Simulation summary

Formula & Space group & Case & Theory & Remark & Ionisation energy [eV] & lab value \\
\hline
ScBi2SbSe2Te4 & - & neutral tellurium vacancy (VTe) (next to 1 Sb and 2 Sc) in a sheet, 20 atoms per supercell & PBE & - & 4.91 & - \\
Bi2AgNaCl8 & - & 2D form & PBEsol & - & 6.26 & - \\
HfTiO4 & P2/c & (001) surface, 5.0 Å film & HSEsol & - & 7.12 & - \\
rhombohedral CdSnSeTe (11-20) surface & #160 & 6.4 Å thick & r2SCAN & - & 5.05 & - \\
CdTe & - & (10-10) film, about 12 Å thick, with Se for the outermost Te & PBE & - & 5.53 & - \\
ε-InSe & P-6m2 & sheet, 1 layer & r2SCAN & - & 6.30 & - \\
periclase (magnesium oxide) & - & (001) surface plane, 16.8 Å thick & HSE06 & - & 6.38 & MgO (Fm-3m): ionisation energy = 6.7 eV (MIES) \\
chalcopyrite copper indium diselenide (110) surface & - & 8.2 Å thick & PBE & - & 4.80 & CuInSe2 (I-42d): ionisation energy = 5.65 eV (single crystal, (011) face, photoelectron spectroscopy) \\
H2CrO2 & Cmc21 & sheet, 1 layer & r2SCAN & not the ground state & 2.86 & - \\
trigonal PbSiGe2 (11-20) surface & #156 & 4.2 Å thick & LDA & - & 4.96 & - \\
monoclinic Bi2Sb2Se3Te3 & #6 & 2D form, 2-layer slab & PBE+D4 & doubtful & 4.74 & - \\
tetragonal ordered In0.75Ga0.25Te (100) surface & #121 & 16.4 Å thick & r2SCAN & - & 4.58 & - \\
monoclinic ordered Sb2S1.5Te1.5 (010) surface & #12 & 8.2 Å thick & PW91 & - & 4.93 & - \\
Al4AsSb3 & Cm & (010) surface, 6.4 Å film & TPSS & - & 5.02 & - \\
orthorhombic Sn2MgO3 & #36 & 2D form, 2-layer slab & r2SCAN+D3(BJ) & - & 5.10 & - \\
GaInSSe & - & 2D form & PBEsol & doubtful & 5.89 & - \\